| compound | space group | case | expt. | functional | remark | result |
|---|---|---|---|---|---|---|
| HfSSe | P-3m1 | at 4 GPa | - | PBE+D3(BJ) | - | lowest zone-center optical phonon frequency (negative if imaginary) 36.76 1/cm |
| PbGa₉ | C2 | - | - | r²SCAN | - | density of states at the Fermi level 0.282 states/eV per atom |
| Na4BaN2 | I41/amd | at 2 GPa | - | PET-OMat-S+D3(BJ) (machine-learned potential) | - | mean atomic volume 20.4 Å3/atom |
| ScPtAgGa | F4̄3m | - | - | MACE-MPA-0 (machine-learned potential) | - | mean atomic volume 17.1 Å3/atom |
| W3MoS8 | - | sheet | - | GGA-PBEsol | - | electron affinity 3.91 eV |
| MnFe2Ni9 | P4/mmm | +1.6% biaxial strain in the (001) plane, other dimensions held | - | PET-OMat-S (machine-learned potential) | - | E_strain 6.711 meV/atom; average of the two in-plane principal stresses (tension taken as positive) 5.895 GPa |
| cubic antiperovskite K₃OCl | - | - | - | GW (G0W0@PBE) | - | calculated smallest direct gap 2.832 eV |
| tin telluride | P6₃/mmc | - | SnTe (phase not stated): band gap 0.3 eV (8e+20 carriers per cm³, 4.2 K, p-type, tunnelling) | GGA-PBE | - | calculated bandgap 0.46 eV |
| WMoSTe3 | P3m1 | +2% uniaxial strain along [1-100] | - | GW (G0W0@PBE) | - | calculated bandgap 0.60 eV |
| MnCoPt₃Ni₃ | P4̄m2 | - | - | GGA-PBEsol | doubtful: it includes the strain energy of another functional's geometry | ΔHf -0.12 eV/atom |
| Sr2Ti2P2OF2 | I4/mmm | - | - | SevenNet-0 (machine-learned potential) | - | compression modulus 85 GPa |
| CoPd₂Ni | Pmm2 | - | - | MACE-MPA-0 (machine-learned potential) | - | VRH shear modulus G 68.42 GPa; aggregate Young's modulus Y (VRH) 182.4 GPa; polycrystalline Poisson's ratio ν (Hill average) 0.333; longitudinal wave speed cL in a polycrystal 5.164 km s⁻¹; transverse elastic wave velocity in the polycrystal 2.586 km s⁻¹; Debye temperature derived from elastic moduli 363.5 K |
| Sb2O3 | Pccn | +3% biaxial strain in the (001) plane | - | GGA-PBEsol | - | CBM effective mass 0.54 m0 |
| SnGeO₄ | Cmmm | uniaxial strain ε = -3% along [001] | - | GGA-PBEsol | - | mean atomic volume 10.7 Å3/atom |
| lanthanum titanium trioxide | P3m1 | at the lattice parameters of LaLuO₃ | unstrained LaTiO3 (orthorhombic perovskite, GdFeO3-type, Pnma): ordered moment 0.57 μB (for Ti, neutron powder diffraction) | WC | - | DOS within ~0.2 eV of EF 0.730 states/eV per atom; spin polarisation in the vicinity of the Fermi level 92.25 %; largest local magnetic moment (spin contribution) 0.769 μ_B |
| alpha-ferrous sulfate | - | ↑↓↑↓ spin stacking of (110) planes | - | revPBE | doubtful: it includes the strain energy of another functional's geometry | energy difference E − E(FM start) -10.31 meV per Fe atom |
| perovskite rubidium manganese fluoride | Pm3̄m | - | - | r²SCAN0 | - | total magnetic moment per atom 0.00 Bohr magnetons per atom |
| boron nitride | P6₃/mmc | biaxial ε∥ = +3.6%, (0001) plane | unstrained BN (hexagonal, P63/mmc): band gap 6.4 eV (approximate) | HSE03 | - | calculated bandgap 4.35 eV |
| Ta₃Ge₂Si₄ | Fmm2 | at the lattice parameters of W₃Ge₂Si₄ | - | WC | - | DOS within ~0.2 eV of EF 0.264 states/eV per atom |
| GeSn₇ | P4̄3m | - | - | SCAN | - | DOS within ~0.2 eV of EF 0.078 states/eV per atom |
| TlAlSb2 | P-4m2 | - | - | GGA-PBEsol | - | compression modulus 44 GPa |
| IrCoNiAl₃ | P3m1 | - | - | GGA-PBE | - | ΔHf -0.71 eV/atom |
| gallium phosphate | I4̄ | +3.6% uniaxial deformation along [110], cell otherwise fixed | - | DFT-LDA | - | E_strain 2.273 meV/atom; axial stress under uniaxial loading (tensile positive) 1.503 GPa |
| AlInN₂ | P4/nmm | - | - | r²SCAN | - | mean atomic volume 10.7 Å3/atom |
| MoReSe₄ | - | 2D slab | - | GGA-PBE | - | vacuum work function 4.30 eV |
| CrWN₂ | Pmm2 | +4.5% shear, axes [010] and [001] | - | r²SCAN | doubtful | DOS within ~0.2 eV of EF 0.625 states/eV per atom; ⟨vF⟩ 3.305 10⁵ m/s; E_strain 13.87 meV/atom; shear stress 10.74 GPa |
| Cr₃Re | P4/mmm | - | - | rSCAN | - | mean atomic volume 12.2 Å3/atom |
| Y₂GaAlN₄ | P2/m | - | - | GGA-PBEsol | - | ΔHf -1.17 eV/atom |
| Ga₇P₅As₂ | R3m | biaxial ε∥ = +3%, (101̄0) plane | - | HSE | - | calculated bandgap 1.31 eV |
| AgCd₂CCl | Pmm2 | atomic ordering with Pmm2 symmetry | - | PBE+D3(BJ) | doubtful: it includes the strain energy of another functional's geometry | energy relative to the P4mm ordering -0.670 meV/atom |
| HfMoS₅ | Pm | - | - | GGA-PBE | - | ΔHf -0.57 eV/atom |
| lead zirconate | Amm2 | biaxial ε∥ = +0.8%, (010) plane | - | r²SCAN | - | calculated smallest direct gap 3.354 eV |